Simulation summary

| Formula | Symmetry | Case | lab value | Method | Remark | Result |
|---|---|---|---|---|---|---|
| rhombohedral ScBiFe2O6 | R3, No. 146 | (0001)-plane biaxial strain: +4.5%, cell clamped out of plane | - | DFT-PBEsol | doubtful: the run may have ended in a false, metastable or unconverged electronic or spin state | density of states within about 0.2 eV of the Fermi energy 0.349 states/eV per atom; spin polarization ratio near the Fermi energy -18.66 %; maximum site-projected spin moment 3.884 μ_B; E_strain 49.25 meV atom⁻¹; ⟨σ_∥⟩ (tension positive) 7.255 GPa |
| Ca4Al6O12S | I-43m | - | - | SevenNet-l3i5+D3(BJ) (machine-learned potential) | - | modulus of rigidity (Hill average) 29.37 GPa; polycrystalline Young's modulus (Hill) 79.64 GPa; single-crystal elastic constant C11 121.4 GPa; single-crystal elastic constant C12 77.40 GPa; single-crystal elastic constant C44 35.66 GPa; Poisson's ratio (Voigt–Reuss–Hill average) 0.356 |
| orthorhombic scandium orthotantalate | Cmc21, No. 36 | - | - | DFT-PBE | doubtful | directional harmonic mean hole mass ⟨1/m_h*⟩⁻¹ 1.496 m_e |
| orthorhombic europium dihydride | Pnma, No. 62 | - | - | DFT-PBEsol | - | magnetization M 2.33 μ_B/atom |
| rhombohedral Hf2Si3C5 | R3m, No. 160 | - | - | MACE-MPA-0 (machine-learned potential) | - | lowest q = 0 optical phonon frequency ν_opt (minus sign if imaginary) 17.75 cm^-1 |
| cubic FePb2TaO6 | Fm-3m, No. 225 | - | - | DFT-PBE | not the ground state | lattice parameter a 8.077 Å; calculated density 9.418 g cm⁻³; average nearest-neighbor distance 2.176 Å |
| fcc copper | - | uniaxially strained by +1.6% along [110] | unstrained Cu (Fm-3m): volume = 11.79 Å³/atom (293 K, diffraction) | EAM (force field) | - | cell volume per atom 11.9 Å³ per atom |
| SnGePb4 | P3m1 | at 1.5 GPa | - | DFT-PBE | - | density of states within about 0.2 eV of the Fermi energy 0.201 states/eV per atom |
| orthorhombic Ga4PAs2Sb | Pmm2, No. 25 | - | - | DFT-PBE | doubtful | Debye temperature Θ_D from the average sound velocity 314.2 K |
| Mn6IrNiN2 | P4/mmm | - | - | DFT-PBE | - | E_f -0.10 eV atom⁻¹ |
| trigonal GST147 | - | - | formation enthalpy = -135.32 kJ/mol (layered tetradymite-like, 298 K, silver-saturated, extrapolated from 455-505 K, EMF of galvanic cells) | r²SCAN+rVV10 | - | E_f -0.12 eV atom⁻¹ |
| Hf2SSe2Te | - | sheet | - | DFT-PBEsol | doubtful | E_vac − E_F 4.98 eV |
| Nb4BPTe2 | P-3m1 | -1.5% biaxial strain in the (0001) plane | - | DFT-PBE | - | strain along the (0001) plane normal 1.744 % |
| orthorhombic In2Al2AsSb3 | Pmm2, No. 25 | - | - | SevenNet-l3i5 (machine-learned potential) | - | lowest q = 0 optical phonon frequency ν_opt (minus sign if imaginary) 38.32 cm^-1 |
| rutile NbO2 | P42/mnm | at 8 GPa | - | SCAN | - | density of states within about 0.2 eV of the Fermi energy 0.422 states/eV per atom |
| InGaSe2 | P-6m2 | - | - | DFT (LDA) | - | cell volume per atom 26.0 Å³ per atom |
| iron monoselenide | - | 2D form | - | DFT-PBE | doubtful; without LO-TO splitting | highest Γ-point phonon frequency 329 cm^-1 |
| Ge3Si | P-4m2 | -1% biaxial strain in the (100) plane | - | rVV10 | - | E_strain 2.298 meV atom⁻¹; ⟨σ_∥⟩ (tension positive) -1.609 GPa |
| orthorhombic BaSrAl8 | Cmmm, No. 65 | - | - | DFT-PBEsol | - | E_f -0.27 eV atom⁻¹ |
| tetragonal CdSnO2 | P4mm, No. 99 | pressure: 1.5 GPa | - | rev-vdW-DF2 | - | calculated band-gap energy 0.43 eV |
| CaBi2Pb | P4/mmm | - | - | PET-OMat-S (machine-learned potential) | - | lowest q = 0 optical phonon frequency ν_opt (minus sign if imaginary) 47.19 cm^-1 |
| cubic CSiO4 | F-43m, No. 216 | - | - | DFT (LDA) | doubtful | directional harmonic mean hole mass ⟨1/m_h*⟩⁻¹ 1.362 m_e |
| trigonal RuPdNiSi6 | P3m1, No. 156 | - | - | DFT-PBE | - | density of states within about 0.2 eV of the Fermi energy 0.247 states/eV per atom |
| cubic Pr3ZnC | Pm-3m, No. 221 | - | - | SevenNet-l3i5 (machine-learned potential) | - | longitudinal wave velocity of the polycrystalline aggregate 4.283 km s⁻¹; transverse elastic wave velocity in the polycrystal 2.204 km s⁻¹; Debye temperature Θ_D from the average sound velocity 244.8 K |